[DFT-r2SCAN] Zn2PAs3 in Cmc21: direction-averaged hole mass m_h (harmonic mean) = 0.143 m0
[MACE-MPA-0 (machine-learned potential)] BaAuZn2Ga in I4mm: ΔH_f = -0.42 eV atom⁻¹
[DFT-HSE06] Fe3CoSi4 in R3: net spin moment = 0.62 μ_B/atom
[rSCAN] B2 CoSi, -1.6% uniaxial strain along [001]: computed band gap E_g = 0.00 eV
[DFT-PBEsol] LiFeC2O6 in R-3 (remark: not the ground state; without LO-TO splitting): highest-frequency Γ mode without LO–TO splitting = 1383 cm^-1
[DFT-PBEsol] Mg4Rh8Al3Si in Pm-3m: V/N = 13.5 A^3/atom
[DFT-PBEsol] InGaN2 in R3m, +1.2% shear strain between [11-20] and [1-100]: strain energy = 0.485 meV per atom, shearing stress = 0.970 GPa
[HSE12] Ga2Al4As5P in P3m1: computed band gap E_g = 2.17 eV
[DFT-r2SCAN] CsKZn2P2 in P-3m1: effective mass of electrons = 0.44 m0
[r²SCAN+D3(BJ)] In5Ga3P4As4 in Cm: computed direct gap E_g,dir = 0.679 eV
[DFT-PBEsol] TaMo6Cr in C2/m, C2/m order: V/N = 15.1 A^3/atom
[DFT-PBEsol] Ca3Zn2Ga in P-3m1, +1% biaxial strain in the (10-10) plane: V/N = 23.9 A^3/atom
[MACE-MPA-0 (machine-learned potential)] half-Heusler ThRhSb: bulk modulus = 124 GPa
[DFT-r2SCAN] Sc8C2N2Se3S in C2/m, -3% biaxial strain in the (001) plane: V/N = 15.0 A^3/atom
[DFT-PBEsol] PdTaF6 in Fm-3m: V/N = 19.5 A^3/atom
[GFN1-xTB (tight binding)] NbS2 in P63/mmc, -2% uniaxial strain along [11-20] (remark: doubtful: it relaxed to a cell whose proportions differ from the given one's by over 8%): DOS within ~0.4 eV of E_F = 0.906 states/eV per atom, strain energy = 1.546 meV per atom, uniaxial stress (tension positive) = -1.938 GPa
[DFT-PBEsol] CaCrMoO6 in Cm: cell parameter a = 10.42 Å, b = 3.787 Å, unit cell dimension c = 6.970 Å, calculated density = 3.535 g/cc, average distance from each atom to its closest neighbor = 1.817 Å, β (conventional cell) = 104.0 deg
[DFT-r2SCAN] Ta3W2Mo3 in Immm: cell parameter a = 3.204 Å, b = 4.525 Å, unit cell dimension c = 18.20 Å, calculated density = 15.09 g/cc, average distance from each atom to its closest neighbor = 2.735 Å, d_min(W–first shell) = 2.698 Å
[OFR2] NbW2Pt2Al4 in C222 (remark: doubtful: the average over energy may be far from the value at the Fermi level itself, and can even change the other way): DOS within ~0.2 eV of E_F = 0.694 states/eV per atom
[AM05] Ni6ZnIn in P-6m2: net spin moment = 0.22 μ_B/atom
[RPA@r²SCAN] CdSiS in P3m1 (remark: doubtful: it includes the strain energy of another functional's geometry): ΔH_f = -0.06 eV atom⁻¹
[OFR2] CIN in P4/nmm, on the lattice of CBrN: effective mass of electrons = 1.19 m0
[WC] InBi in P-6m2, +2% uniaxial strain along [0001], other dimensions held (remark: doubtful: the k-mesh, or the interpolation on it, may be too coarse): DOS within ~0.2 eV of E_F = 0.545 states/eV per atom
[WC] VAu4 in C2/m, -2.4% biaxial strain in the (001) plane: DOS within ~0.4 eV of E_F = 0.744 states/eV per atom, maximum local spin moment = 1.916 μ_B [experiment: unstrained VAu4 (I4/m): ordered moment = 1 μB (for V, pulsed-field magnetization)]